Task: estimate the DFT (PBE) result for ordered CaZr$_{0.5}$Ti$_{0.5}$O$_{3}$ (Pmm2).
Answer: energy of formation -3.14 eV per atom

Q: What does DFT (PBEsol) give for Cd2Al3GaS8 (C2) (+3% biaxial strain in the (010) plane)?
A: The energy relative to the unstrained cell is 5.028 meV/atom and the mean in-plane stress, positive in tension is 1.242 GPa.

Q: What does GW (G0W0@PBE) give for ordered WS$_{1.25}$Se$_{0.75}$ (Cm) (Cm-ordered, unlike-pair fraction 45%)?
A: The calculated smallest direct gap is 1.461 eV.

Q: What does DFT-LDA give for AgMnAl$_{2}$ (P4/mmm)?
A: The density of states within about 0.2 eV of the Fermi level is 0.497 states/eV per atom, the mean Fermi velocity is 3.804 10⁵ m/s, the spin polarisation near the Fermi level is -30.27 % and the largest spin moment on one atom is 1.866 μB.

Q: What does DFT (PBEsol) give for YAgCs$_{2}$Cl$_{6}$ (Fm$\bar{3}$m) (uniaxially strained by +3% along [001])?
A: The volume is 29.9 Å³ per atom.

Task: estimate the PBE+U result for LiMnZr2F11 (C2/m).
Answer: lattice constant a 9.033 Å, lattice constant b 6.805 Å, lattice constant c 7.928 Å and β of the conventional cell 116.8 °

Task: estimate the PBE+D4 result for InAl$_{5}$N$_{6}$ (P$\bar{3}$m1) (under +5.4% shear between [1$\bar{1}$00] and [0001]).
Answer: energy relative to the unstrained cell 13.48 meV/atom and shear stress 8.897 GPa

Task: estimate the DFT (PBEsol) result for B5P3As2 (R3m).
Answer: calculated smallest direct gap 2.567 eV

Q: What does r2SCAN meta-GGA give for SrCuOS (Pmmm)?
A: The calculated band gap is 0.00 eV.

Task: estimate the revPBE result for fluorite-type CoSi2 (Fm-3m).
Answer: volume 13.1 Å³ per atom
Experimentally, it has a volume of 12.87 Å³/atom (diffraction).

Q: What does r2SCAN meta-GGA give for LaSbSc$_{2}$O$_{6}$ (R32) (16 GPa)?
A: The calculated smallest direct gap is 1.228 eV.

Q: What does DFT (PBEsol) give for NiPtCo$_{2}$Si$_{4}$ (Pm)?
A: The energy of formation is -0.67 eV per atom.

Task: estimate the PBE+D3(BJ) result for L10 AgAu (uniaxially strained by -3% along [100]).
Answer: lowest optical phonon at the zone centre (negative if imaginary) 94.53 cm⁻¹

Task: estimate the DFT (PBEsol) result for GaGd (Cmcm) ((001) biaxial strain, ε = -0.5%).
Answer: volume 23.6 Å³ per atom

Task: estimate the MACE-MPA-0 (machine-learned potential) result for MoN (P6$_{3}$/mmc) (under +1.5% shear between [11$\bar{2}$0] and [1$\bar{1}$00]).
Answer: energy relative to the unstrained cell 1.370 meV/atom and shear stress 2.948 GPa

Task: estimate the HSE06@PBE result for NaZnP (P4/nmm).
Answer: calculated band gap 1.72 eV